Computed values

r2SCAN+rVV10 run on orthorhombic CrOCl [#59] finished: lattice parameter a = 3.183 Å, lattice constant b = 3.850 Å, c = 7.702 Å; vs measured: a = 3.179 Å (on the paper's own axes)
r2SCAN-L run on C54-TiSi2 finished: ΔHf = -0.42 eV/atom; vs measured: formation enthalpy = -42.9 kcal/mol (298 K)
r2SCAN0 run on cubic HoIr [#221] finished: lattice parameter a = 3.378 Å; vs measured: a = 3.383 Å (diffraction)
revPBE+D3 run on orthorhombic GdFeO3 [#62] (remark: the highest of several in any direction) finished: ωLO(q → 0) = 555 cm^-1
PBE0 run on Eu3Sb4S9 [Pnma] finished: theoretical minimum direct band gap = 1.54 eV
LAK run on AlV4S8 [F-43m] finished: magnetic moment = 0.54 Bohr magnetons per atom
HSE06 run on layered perovskite Nd2Ti2O7 finished: cell volume per atom = 12.3 Å3/atom; vs measured: volume = 12.26 Å³/atom (293 K, diffraction)
vdW-DF2 run on SbO2 [Pna21] finished: cell volume per atom = 14.4 Å3/atom; vs measured: volume = 12.90 Å³/atom (diffraction)
RPBE run on MnIrSn [F-43m] finished: lattice parameter a = 6.199 Å; vs measured: a = 6.182 Å (diffraction)
revPBE+D3 run on alunite (KAl3(SO4)2(OH)6) finished: shear modulus (isotropic average) = 52.3 GPa, effective isotropic Young modulus Y = 122 GPa, isotropic Poisson's ratio = 0.170, C11 = 182 GPa, C12 = 44.8 GPa, C13 = 24.4 GPa
PBE0 run on Mn3Sn [P63/mmc] finished: spin moment per Mn atom = 4.38 Bohr magnetons; vs measured: ordered moment = 2.54 μB (single crystal, for Mn, single-crystal neutron diffraction at 300 K)
HSE06+D3 run on rock-salt PbSe [Fm-3m] finished: electronic part of the relative permittivity (εel) = 17.8; vs measured: electronic permittivity = 22.9 (NaCl type, 300 K)
revPBE run on tetragonal PdSe [#135] finished: theoretical energy gap = 0.19 eV; vs measured: PdSe (P42/m): band gap = 0.2 eV (thermal gap)
RPBE run on B33 HfPt [#63] finished: cell volume per atom = 19.4 Å3/atom; vs measured: HfPt (Pm-3m): volume = 16.85 Å³/atom (diffraction)
MS2 run on hexagonal Lu5In3 [#193] finished: ΔHf = -0.36 eV/atom
LDA run on monoclinic MoO2 finished: lattice parameter a = 5.491 Å, lattice constant b = 4.820 Å, c = 5.578 Å, lattice angle β = 120.29 degrees; vs measured: a = 4.86, c = 2.79 Å (distorted rutile, rutile-type tetragonal cell of distorted structure, on the paper's own axes)
r2SCAN run on FeB-type MnB [#62] finished: cohesive energy = 5.16 eV/atom
revPBE run on cubic KF [#225] finished: electronic part of the relative permittivity (εel) = 1.89; vs measured: electronic permittivity = 1.85 (square of refractive index)
vdW-DF2 run on zinc-blende AlAs [F-43m] finished: cell volume per atom = 24.8 Å3/atom; vs measured: volume = 22.67 Å³/atom (diffraction)
HSE06+D3 run on tetragonal NH6AsO4 [#122] (remark: of the electrons alone, at long wavelengths) finished: refractive index (RI) = 1.55, optical anisotropy Δn = 0.0839; vs measured: refractive index = 1.5101 (at 1000 nm, along c)
DD-RSH-CAM with spin-orbit coupling run on rocksalt NaBr, on the r2SCAN+rVV10 structure finished: theoretical energy gap = 7.30 eV; vs measured: band gap = 7.7 eV (single crystal)
r2SCAN run on monoclinic Tl2Hg3Te4 [#15] finished: ΔHf = -0.26 eV/atom
HSE06 run on monoclinic NiPS3 [#12] finished: lattice parameter a = 5.850 Å, lattice constant b = 10.132 Å, c = 7.516 Å, lattice angle β = 105.92 degrees; vs measured: a = 5.81 Å (on the paper's own axes)
optB88-vdW run on orthorhombic Cs2SO4 finished: ΔHf = -2.03 eV/atom; vs measured: formation enthalpy = -1443 kJ/mol (orthorhombic)
HSE06+D3 run on monoclinic RbBiGeS4 [#14] finished: theoretical minimum direct band gap = 2.68 eV
AM05 run on antifluorite Mg2Sn finished: ΔHf = -0.17 eV/atom; vs measured: formation enthalpy = -76.57 kJ/mol
B3LYP run on wurtzite CuH finished: ΔHf = 0.09 eV/atom; vs measured: formation enthalpy = 5.1 kcal/mol (298 K)
PBEsol run on EuGa2Se4 [Fddd] finished: spin moment per Eu atom = 6.81 Bohr magnetons
LAK run on cubic BaF2 finished: bulk modulus = 64 GPa; vs measured: bulk modulus = 56.4 GPa (single crystal, 298 K, from single-crystal elastic constants)
vdW-DF2 run on chalcopyrite AgInTe2 finished: ΔHf = -0.30 eV/atom; vs measured: formation enthalpy = -115 kJ/mol (at 298 K, by electromotive force measurements)
optB88-vdW run on bismuthinite (Bi2S3) [#62] (remark: without LO-TO splitting) finished: top zone-centre optical mode = 285 cm^-1
optB88-vdW run on orthorhombic IrGe [#62] finished: cell volume per atom = 16.1 Å3/atom; vs measured: volume = 15.37 Å³/atom (diffraction)